Formula; Space group; System; Functional; Volume [Å³/atom]; measured
In8P5As3; Pm; +2.4% uniaxial strain along [100]; PBE; 27.9; -
tetragonal perovskite PbTiO3; -; -; PW91; 14.0; volume 12.62 Å³/atom (298 K, diffraction)
ZrSn2GeSi2N8; Pm; -1.5% uniaxial strain along [001]; LDA; 13.5; -
SnGe7; No. 215; -; PET-OMAD-S (machine-learned potential); 24.2; -